Within GGA-PBEsol, Ge2SiC (P-4m2) (biaxial ε∥ = +1.5%, (001) plane) is found to have a bulk modulus of 102 GPa.

AlGaP2 (P-4m2) was studied in GGA-PBEsol, where its bulk modulus equals 86 GPa.

In2AlP2Sb (P3m1) was studied in GGA-PBEsol, where its bulk modulus equals 59 GPa.

Within r²SCAN, TaRhRu2 (P4/mmm) is found to have a bulk modulus of 295 GPa.

AlRu2Nb (P4/mmm) was studied in SevenNet-0 (machine-learned potential), where its bulk modulus equals 221 GPa.

Within GGA-PBEsol, PdRuSi2 (P4/mmm) is found to have a bulk modulus of 218 GPa.

RbCl (Pm-3m) was studied in PET-OMAD-S (machine-learned potential), where its bulk modulus equals 20 GPa. Experimentally, it has a bulk modulus of 17.9 GPa (8-coordinate, high-pressure phase).

rock-salt CaSe (Fm-3m) (+0.75% uniaxial strain along [001]) was studied in GGA-PBEsol, where its bulk modulus equals 51 GPa. As measured, unstrained CaSe (Fm-3m) has a bulk modulus of 51 GPa.

boron nitride (BN) (F-43m) (biaxial ε∥ = +0.5%, (111) plane) was studied in GGA-PBEsol, where its bulk modulus equals 373 GPa. Experiment gives BN (F-43m) a bulk modulus of 377 GPa (synchrotron powder diffraction in a diamond anvil cell to 66 GPa).

Al3PSb2 (I-4m2) was studied in GGA-PBEsol, where its bulk modulus equals 62 GPa.

Within GGA-PBEsol, AlPt2Ta (P4/mmm) is found to have a bulk modulus of 233 GPa.

Within PET-OMAD-S (machine-learned potential), O3-sodium cobalt oxide is found to have a bulk modulus of 152 GPa.

BaPbW2O8 (I-4) was studied in LDA, where its bulk modulus equals 78 GPa.

Within PET-OMAD-S (machine-learned potential), Hf3TiH8 (I4/mmm) is found to have a bulk modulus of 136 GPa.

Within GGA-PBEsol, AlCuAu (F-43m) is found to have a bulk modulus of 121 GPa.

Within GGA-PBEsol, zinc-blende cadmium(II) selenide is found to have a bulk modulus of 52 GPa. When CdSe (wurtzite, P63mc) is measured, the bulk modulus is 53 GPa.

Within GGA-PBEsol, Ba2AlGaSi2H2 (Cm) is found to have a bulk modulus of 53 GPa.

antiperovskite InLa3N was studied in GGA-PBEsol, where its bulk modulus equals 72 GPa.

Within PET-OMAD-S (machine-learned potential), ZnMgO2 (P3m1) is found to have a bulk modulus of 128 GPa.

Within GGA-PBEsol, HgCdSe2 (P-4m2) is found to have a bulk modulus of 52 GPa.

NaCl-type barium monotelluride was studied in LDA, where its bulk modulus equals 36 GPa. In experiments on it, the bulk modulus is 29.4 GPa (high-pressure x-ray diffraction).

Within GGA-PBE, Ba4Se3O (Pm-3m) is found to have a bulk modulus of 39 GPa.

Within PET-OMAD-S (machine-learned potential), Pd2Nb (Immm) is found to have a bulk modulus of 203 GPa.

Within GGA-PBEsol, double perovskite barium magnesium tungstate is found to have a bulk modulus of 135 GPa. Experiment gives it a bulk modulus of 137 GPa (powder, high-pressure equation of state).